MnNi5 (Cmmm); r2SCAN meta-GGA; site magnetic moment (max.): 3.53 Bohr magnetons; magnetization: 1.24 T; unsigned degree of spin polarisation at EF: 50 %; energetic preference for ferromagnetism over the lowest-lying alternative ordering: 53.7 meV per magnetic atom
Li3Sc(BO3)2 (P2_1/c, monoclinic); r2SCAN meta-GGA; atomic volume: 9.6 A^3/atom [measured: volume 9.69 Å³/atom (293 K, diffraction)]
MnPd4 (I4/m, tetragonal); r2SCAN meta-GGA; site magnetic moment (max.): 4.21 Bohr magnetons; magnetization: 0.00 T; unsigned degree of spin polarisation at EF: 0.00 %; energetic preference for ferromagnetism over the lowest-lying alternative ordering: -38 meV per magnetic atom
HgSH (P2_1/c, monoclinic); r²SCAN+D4; crystal lattice energy: 138.0 kJ/mol
LuInO3 (Ibca, orthorhombic); r²SCANh; enthalpy of formation: -2.84 eV/atom
Ca7Sb3N2 (I4/mmm, tetragonal); r²SCAN+rVV10; enthalpy of formation: -1.26 eV/atom
xenotime yttrium phosphate; r2SCAN meta-GGA; G-modulus: 65 GPa; elastic modulus (E): 171 GPa
yttrium(III) selenide (Fddd, orthorhombic); r²SCAN+rVV10; calculated density: 4.82 g/cm^3; energy above the convex hull of competing phases: -69 meV per atom; E_coh: 5.55 eV/atom [measured: density 5.13 g/cm³]